First-principles data

compound  space group  case  method  remark  result  measured
Nb6AlSn  Pm-3  (312) surface  r²SCAN  -  surface energy γ 2.14 J m-2  -
Ba$_{4}$MgTa$_{10}$O$_{30}$  Imm2, no. 44  (010) surface  r²SCAN  -  surface energy γ 1.64 J m-2  -
AgGa$_{3}$As$_{2}$Te$_{2}$  P$\bar{4}$m2, no. 115  -  r²SCAN+rVV10  -  mass density 5.73 g/cm^3; decomposition energy (negative if stable) 34 meV atom⁻¹; atomization energy per atom 3.26 eV atom⁻¹  -
TiPdCu$_{2}$  Pmmn, no. 59  -  r²SCAN  -  mean formation energy of a set of vacancies 1.51 eV  -
Mg$_{4}$Ti$_{5}$GeO$_{16}$  Cm, no. 8  -  r²SCANh  -  net magnetization 0.00 μB/atom  -
Hf$_{2}$ZrN$_{2}$  R$\bar{3}$m, no. 166  C$_{i}$ center  r²SCAN  with one N atom pushed out of its site, with the framework broken  single-atom carbon binding energy in the host 1.51 eV  -
CaGeO3 wollastonite  P-1  -  a hybrid's calculation of manganese's light (HSE06 ΔSCF on r²SCAN+U's structure, scaled to measurement)  -  E$_{em}$(Mn²⁺) 1.99 eV  -
Pd5Sn2  Ibam  (120) surface  r²SCAN  -  surface energy γ 1.19 J m-2  -
WSi35C36  P3m1  -  r²SCAN  -  G-modulus 189 GPa; tensile modulus 443 GPa  -
orthorhombic LaRhO$_{3}$  -  -  r²SCAN+rVV10  -  V/N 12.4 Å³ per atom  volume = 12.43 Å³/atom (294 K, diffraction)
Ta$_{4}$GeB  P4/mcc, no. 124  (102) surface  r²SCAN  -  surface energy γ 2.74 J m-2  -
Tb4TeSe3  P63/mmc  -  r²SCAN+rVV10  -  B$_{0}$ 85 GPa  -